Computed values

monoclinic Cu2 Ge2 Te3 in P2₁ by r2SCAN+rVV10 -> formation energy -0.1 eV per atom
hexagonal Ir3 Ni2 Th1 in P6/mmm, compare: mixture by PBEsol against the same mixture relaxed again -> energy in PBEsol above the mixture of its competing phases -25 meV per atom
Pu5AgHg2 in Cmcm by r2SCAN meta-GGA -> density 13.09 g/cm³, energy above competing phases 29 meV/atom, cohesive energy 2.69 eV/atom, states at Fermi level 1.29 per eV per atom
rhombohedral zinc silicate (Zn₂SiO₄) in R-3 by G0W0 with the Bethe-Salpeter equation (from r2SCAN) -> theoretical optical gap by G0W0 and the Bethe-Salpeter equation 5.30 eV, energy of the lowest direct exciton by G0W0 and the Bethe-Salpeter equation 5.30 eV, theoretical binding energy of the exciton that the optical gap counts 0.59 eV [measured: band gap 5.4 eV (willemite)]
trigonal Ag1 Bi3 Sn2 in P-3m1 by r2SCAN+rVV10 -> volume 31 Å³ per atom
PAt3O4 in P2/c by r2SCAN+rVV10 -> volume 24 Å³ per atom
trigonal Ba1 Mg2 Sb2 in P-3m1 by SCAN -> density 4.41 g/cm³ [measured: density 4.47 g/cm³ (Al2CaSi2 type, X-ray density)]
PbSnSe2 in R-3m, (01-18) surface by r2SCAN+rVV10 -> surface energy 0.4 J/m²
Hf5C2 in Cm by r2SCAN meta-GGA -> volume 17 Å³ per atom
orthorhombic Bi1 Fe2 O6 Sb1 in Cmc2₁ by r2SCAN+U -> largest altermagnetic splitting 0.06 eV, mean altermagnetic splitting 0.012 eV, lead of the best altermagnetic order over the best other 4.3 meV per magnetic atom
hexagonal silicon dioxide (SiO₂) in P6₃/mmc by r2SCAN+rVV10 -> theoretical least direct gap 4.20 eV [measured: SiO2 (P42/mnm): optical gap 8.75 eV (single crystal, 290 K, optical absorption threshold)]
orthorhombic Fe1 Ge1 Si1 Y1 in Cmcm by r2SCAN meta-GGA -> shear modulus 60 GPa, Young's modulus 151 GPa
monoclinic Bi1 In1 O4 in P2₁/c by r2SCAN meta-GGA -> formation energy -1.3 eV per atom
monoclinic S6 Ti1 Zr1 in Pm by r2SCAN+rVV10 -> volume 20 Å³ per atom
trigonal Li3 Mn2 N6 Y1 Zr2 in P3m1, (10-16) surface plane by r2SCAN meta-GGA (remark: may be polar) -> surface energy 1.3 J/m²
Ca2Fe3IrGe4 in P1, double counting: fixed, bands: r2scan, kelvin: 600 by r2SCAN+DMFT at 600 K with a fixed double counting -> magnetic ions' share of the states at the poorer edge of the gap by DMFT, taken as 0 if there is no gap or a wide band sets it 0.00 %
VCr2P3 in P63/mcm by r2SCAN meta-GGA -> formation energy -0.7 eV per atom
trigonal C2 Pt1 S2 Sr5 in P3m1 by r2SCAN meta-GGA -> net magnetic moment 0.0 μB per atom
monoclinic Al2 Fe1 Ni1 S5 in Cm by r2SCAN+rVV10 -> density 3.58 g/cm³, energy above competing phases 22 meV/atom, cohesive energy 4.55 eV/atom
cubic Lu1 Ru2 Sn1 in Fm-3m by r2SCAN meta-GGA -> density 12.00 g/cm³, energy above competing phases 62 meV/atom, cohesive energy 5.48 eV/atom, states at Fermi level 1.04 per eV per atom
rhombohedral Ge1 Li3 S2 in R-3m, (10-14) surface plane by r2SCAN meta-GGA -> surface energy 0.5 J/m²
tetragonal Ba2 La1 N1 O6 Tc2 in I4/mmm, (0 0 1) surface plane by r2SCAN meta-GGA -> ionization potential 1.6 eV
hexagonal Cu5 Fe1 Ga2 O13 Rh4 in P-6m2 by r2SCAN+U -> volume 11 Å³ per atom
ScHf5Nb2Mn11 in Pm by r2SCAN meta-GGA -> shear modulus 77 GPa, Young's modulus 181 GPa
half-Heusler MgNiBi by r2SCAN meta-GGA -> net magnetic moment 0.0 μB per atom
tetragonal Co3 Ni4 Pt1 in P4/mmm by r2SCAN meta-GGA -> largest atomic moment 2.11 μB, magnetisation 1.21 T, size of the spin polarisation at Fermi level 60 %, lead of parallel spins over the best other order 105 meV per magnetic atom
monoclinic Ag1 N1 O4 Rb2 in P2₁ by r2SCAN meta-GGA -> volume 19 Å³ per atom
BaOsC2 in P4/mmm by the learned potential PET-MAD, at its own relaxed structure and not DFT's -> volume in a learned potential, at its own relaxed structure 17.94 Å³ per atom, formation energy in a learned potential, at its own relaxed structures 0.333 eV per atom, energy above rivals in a learned potential, at its own relaxed structures 458 meV per atom
monoclinic O1 Sc4 Sn1 in C2/c by r2SCAN meta-GGA -> net magnetic moment 0.0 μB per atom
FeRu(BO3)2 in R-3 by r2SCAN+U -> volume 9 Å³ per atom
orthorhombic Ge1 Sn2 in Cmcm by r2SCAN meta-GGA -> volume 31 Å³ per atom
LaGeP2 in C2/m by r2SCAN+rVV10 -> formation energy -0.9 eV per atom